First-principles data

Formula & Symmetry & lab value & Method & Remark & Result \\
\hline
L12 VAl3 & Pm-3m & VAl3 (ξ, I4/mmm): formation enthalpy -110 kJ/mol & r²SCAN & - & ΔEf -0.21 eV atom⁻¹ \\
SrCa2O3 (10-12) & P-3m1 & - & r2SCAN+rVV10 & - & surface energy 0.83 J/m^2 \\
LaGaOS2 (1 1 1) & Pbcm & - & r²SCAN & - & surface energy 0.63 J/m^2 \\
pyrophanite (MnTiO3) & R-3 & bulk modulus 170 GPa & r2SCAN+U & - & incompressibility 176 GPa \\
Ba8Bi15SbO48 & P312 & - & HSE & - & calculated energy gap 2.83 eV \\
LiCa7Si8Te8O48 & P1 & - & r2SCANh & - & ΔEf -2.22 eV atom⁻¹ \\
Hf3Se4 & I4_132 & - & r2SCAN+rVV10 & - & crystallographic density Dx 9.43 g/cm³; decomposition energy ΔEd (compound minus competing phases) 181 meV/atom; E_coh 5.68 eV atom⁻¹; density of states at the Fermi level 0.36 per eV per atom \\
In3SeS3 & I-43m & - & r²SCAN & - & modulus of rigidity 28 GPa; elastic modulus (E) 72 GPa \\
CaAl2O4 (1 1 0) & Pna2_1 & - & r²SCAN & may be polar & surface energy 1.60 J/m^2 \\
Zr3CBi (0 1 0) & Cmcm & - & r2SCAN+rVV10 & - & surface energy 1.39 J/m^2 \\
BiGaS3 & Ama2 & - & r2SCAN+rVV10 & - & ΔEf -0.59 eV atom⁻¹ \\
Nb3Rh7 & Cmmm & - & r2SCAN+rVV10 & - & weighted surface energy of the Wulff shape 2.979 J/m^2; flatness of the Wulff construction 1.02; elongation ratio of the Wulff shape 1.01; equilibrium morphology sphericity 0.96; nanoparticle formation energy (size 5 nm) -0.225 eV atom⁻¹ \\